DFT results

crystal & symmetry & system & experiment & theory & remark & result \\
\hline
hexagonal Ni$_2$Ge & P6$_3$/mmc & +1.6% uniaxial strain along [11-20] & unstrained Ni2Ge (NiAs type, P63/mmc): a = 3.95, c = 5.04 Å (composition may deviate from nominal) & r²SCAN & - & c 5.020 Å; volumetric mass density 9.099 g cm⁻³; mean distance to the closest neighbouring atom 2.365 Å; shortest Ge–X distance (X in the first shell) 2.292 Å; longest Ge–neighbour distance in the first coordination sphere 2.653 Å; mean strain normal to the load axis -0.579 % \\
tetragonal Mg$_2$ZnO$_3$ & I4/mmm & -0.5% biaxial strain in the (100) plane & - & GGA-PBEsol & - & c 12.61 Å; volumetric mass density 4.761 g cm⁻³; mean distance to the closest neighbouring atom 2.096 Å; shortest Mg–X distance (X in the first shell) 2.087 Å; longest Mg–neighbour distance in the first coordination sphere 2.117 Å; out-of-plane strain ε$_⊥$ for the (100) orientation 0.297 % \\
hexagonal Y$_3$IrAl$_3$SnGe & P$\bar{6}$ & +1.5% uniaxial strain along [11-20] & - & r²SCAN & - & c 4.246 Å; volumetric mass density 6.450 g cm⁻³; mean distance to the closest neighbouring atom 2.771 Å; shortest Ge–X distance (X in the first shell) 2.814 Å; longest Ge–neighbour distance in the first coordination sphere 2.997 Å; mean strain normal to the load axis -0.336 % \\
rhombohedral Ba$_2$BiTaO$_6$ & - & -1.6% uniaxial strain along [11-20] & - & GGA-PBEsol & doubtful: the cells may differ in a second way, such as a distortion that only some of them made, so their differences needn't come from the stated change & c 14.74 Å; volumetric mass density 8.139 g cm⁻³; mean distance to the closest neighbouring atom 2.161 Å; shortest Ta–X distance (X in the first shell) 1.995 Å; longest Ta–neighbour distance in the first coordination sphere 1.997 Å; mean strain normal to the load axis 0.727 % \\
tetragonal Hg₄SSeTe₂ & I-4 & +2.4% isotropic strain within the (100) plane & - & r²SCAN & - & c 12.92 Å; volumetric mass density 7.611 g cm⁻³; mean distance to the closest neighbouring atom 2.677 Å; shortest Hg–X distance (X in the first shell) 2.603 Å; longest Hg–neighbour distance in the first coordination sphere 2.855 Å; out-of-plane strain ε$_⊥$ for the (100) orientation -3.568 % \\
tetragonal BaPtCdGa$_2$ & I$\bar{4}$m2 & -2.25% uniaxial strain along [110] & - & r²SCAN & doubtful & c 11.03 Å \\
Co4PtNi4 & I4/mmm & +2.4% uniaxial strain along [100] & - & r²SCAN & - & c 3.507 Å; volumetric mass density 10.86 g cm⁻³; mean distance to the closest neighbouring atom 2.437 Å; shortest Ni–X distance (X in the first shell) 2.425 Å; longest Ni–neighbour distance in the first coordination sphere 2.662 Å; mean strain normal to the load axis -0.744 % \\
rhombohedral Ta$_2$Zn$_2$C & R$\bar{3}$m & - & - & r²SCAN & doubtful: two programs disagree under PBEsol & c 27.44 Å \\
tetragonal RbPb$_2$F$_5$ & I4/mmm & - & - & rev-vdW-DF2 & doubtful & c 13.58 Å \\
AlB2-type TaB$_2$ & - & +1.5% biaxial strain in the (10-10) plane & unstrained TaB2 (AlB2 type, P6/mmm): density = 12.6 g/cm³ (X-ray); unstrained TaB2 (C32 (AlB2 type), P6/mmm): a = 3.098, c = 3.225 Å & r²SCAN & - & c 3.358 Å; volumetric mass density 12.01 g cm⁻³; mean distance to the closest neighbouring atom 1.993 Å; shortest Ta–X distance (X in the first shell) 2.441 Å; longest Ta–neighbour distance in the first coordination sphere 2.463 Å; out-of-plane strain ε$_⊥$ for the (10$\bar{1}$0) orientation -0.850 % \\
tetragonal CaInAlSe$_4$ & I$\bar{4}$ & +1% biaxial strain in the (100) plane & - & HSE & - & c 9.597 Å; volumetric mass density 3.903 g cm⁻³; mean distance to the closest neighbouring atom 2.490 Å; shortest In–X distance (X in the first shell) 2.589 Å; longest In–neighbour distance in the first coordination sphere 2.592 Å; out-of-plane strain ε$_⊥$ for the (100) orientation -0.783 % \\
Cu3 K2 P2 Rb1 & R$\bar{3}$m & +1.5% uniaxial strain along [11-20] & - & HSE & - & c 20.04 Å; volumetric mass density 3.510 g cm⁻³; mean distance to the closest neighbouring atom 2.701 Å; shortest Cu–X distance (X in the first shell) 2.252 Å; longest Cu–neighbour distance in the first coordination sphere 2.253 Å; mean strain normal to the load axis -0.433 % \\
monoclinic Fe$_2$Te & C2/m & - & - & GGA-PBEsol & doubtful & c 7.798 Å \\
AlB2 & P6/mmm & +1% uniaxial strain along [1-100] & unstrained AlB2 (P6/mmm): a = 3.005, c = 3.245 Å, density = 3.16 g/cm³ & r²SCAN & - & c 3.268 Å; volumetric mass density 3.153 g cm⁻³; mean distance to the closest neighbouring atom 1.948 Å; shortest B–X distance (X in the first shell) 1.732 Å; longest B–neighbour distance in the first coordination sphere 1.744 Å; mean strain normal to the load axis -0.065 % \\
tetragonal Co$_4$Rh$_5$Zn & P4/mmm & +1% uniaxial strain along [100] & - & GGA-PBEsol & - & c 17.62 Å; volumetric mass density 10.97 g cm⁻³; mean distance to the closest neighbouring atom 2.545 Å; shortest Co–X distance (X in the first shell) 2.519 Å; longest Co–neighbour distance in the first coordination sphere 2.660 Å; mean strain normal to the load axis -0.252 % \\
scheelite-type BaMoO$_4$ & - & -3% uniaxial strain along [100] & unstrained BaMoO4 (I41/a): a = 5.585, c = 12.829 Å (powder XRD), density = 4.975 g/cm³ (298 K) & HSE & - & c 12.89 Å; volumetric mass density 4.926 g cm⁻³; mean distance to the closest neighbouring atom 1.925 Å; shortest Ba–X distance (X in the first shell) 2.745 Å; longest Ba–neighbour distance in the first coordination sphere 2.790 Å; mean strain normal to the load axis 1.133 % \\